Within GLLB-SC, Mo2S3Se in C2/m is found to have a computed minimum direct band gap of 1.751 eV.

Within DFT (LDA), InN2Sc in C2/m is found to have a computed minimum direct band gap of 2.305 eV.

The (11-20) surface of MgZn3O4 in R3m (6.4 Å film) was studied in PBE+D3(BJ), where its computed minimum direct band gap equals 1.699 eV. When MgZn3O4 (alloy, P63mc) is measured, the band gap is 3.83 eV (film, optical absorption).

Within HSE06@PBE, the rutile GeO2 (110) surface in P42/mnm (12.5 Å film) is found to have a computed minimum direct band gap of 3.099 eV. Experiment gives bulk GeO2 (rutile, P42/mnm) a band gap of 4.6 eV.

Within PBE0@PBE, a two-dimensional structure of rhombohedral BiI3 (3 layers) is found to have a computed minimum direct band gap of 3.775 eV. In the lab, bulk BiI3 (R-3) shows a smallest direct gap of 1.96 eV (single crystal, spectroscopic ellipsometry).

The (110) surface of zinc-blende CuCl in F-43m (3.8 Å film) was studied in DFT-PBEsol, where its computed minimum direct band gap equals 1.449 eV. Experimentally, bulk CuCl (zincblende, F-43m) has a band gap of 3.4 eV.

the BaF4Sr (11-20) surface in R-3m (8.6 Å film) was studied in HSE06@PBE, where its computed minimum direct band gap equals 7.467 eV.

A two-dimensional structure of PtS3Se3Sn2 in Cm (1 layer) was studied in r2SCAN+rVV10, where its computed minimum direct band gap equals 1.531 eV.

Within DFT (LDA), a two-dimensional structure of F2O2W in Cmcm (2 layers) is found to have a computed minimum direct band gap of 3.545 eV.

A (010)-oriented surface of sinoite (N2OSi2) (11.1 Å film) was studied in HSE06@PBE, where its computed minimum direct band gap equals 4.759 eV.

Within PBE0@PBE, the corundum-type In2O3 (0001) surface (9.8 Å film) is found to have a computed minimum direct band gap of 3.349 eV. Experiment gives bulk In2O3 (bixbyite, Ia-3) a band gap of 2.9 eV.

the AlNaSSe (11-20) surface in R3m (5.4 Å film) was studied in PBE0@PBE, where its computed minimum direct band gap equals 3.417 eV.

Within HSE03, the (110) surface of TiS2 in I-42d (9.5 Å film) is found to have a computed minimum direct band gap of 1.923 eV.

Within rev-vdW-DF2, Sb2SeTe2 in Cm (remark: doubtful: the gap is so narrow that the bands may be crossed or inverted) is found to have a computed minimum direct band gap of 0.125 eV. Measurements on Sb2SeTe2 (alloy, R-3m) find a band gap of 0.24 eV (300 K, infrared transmission).

The (110) surface of orthorhombic tridymite (SiO2) in C2221 (13.2 Å film) was studied in PBE+D3(BJ), where its computed minimum direct band gap equals 1.697 eV. Experiment gives bulk SiO2 (P42/mnm) an optical gap of 8.75 eV (single crystal, 290 K, optical absorption threshold).

A two-dimensional structure of Cd2Cl6Zn in C2/m (2 layers) was studied in HSE06@PBE, where its computed minimum direct band gap equals 5.201 eV.

Within LAK, the alpha-SSn (010) surface (8.0 Å film) is found to have a computed minimum direct band gap of 1.488 eV. In experiments on bulk SSn (alpha-SSn, orthorhombic Pnma), the smallest direct gap is 1.39 eV (single crystal, 27 K, spectroscopic ellipsometry).

Within hybrid DFT (HSE06), the (11-20) surface of wurtzite InN in P63mc (10.6 Å film) is found to have a computed minimum direct band gap of 1.206 eV. Measurements on bulk InN (P63mc) find a band gap of 0.7 eV (photoluminescence).

A two-dimensional structure of In2SSe in R3m (3 layers) was studied in PBE+D3(BJ), where its computed minimum direct band gap equals 0.930 eV.

Within MS2, the (0001) surface of 4H-Ge in P63/mmc (20.0 Å film, hydrogen-capped) is found to have a computed minimum direct band gap of 0.283 eV.

A sheet of In2SSe2 in Cm (2 layers) was studied in HSE06@PBE, where its computed minimum direct band gap equals 1.403 eV.

HgMg3S2Se2 in P3m1 was studied in r2SCAN+D3(BJ), where its computed minimum direct band gap equals 1.540 eV.

Within HSE03, the Al2GaNP2 (11-20) surface in P3m1 (5.5 Å film) is found to have a computed minimum direct band gap of 1.379 eV.

Within rSCAN, antifluorite Na2Se in Fm-3m is found to have a computed minimum direct band gap of 2.534 eV.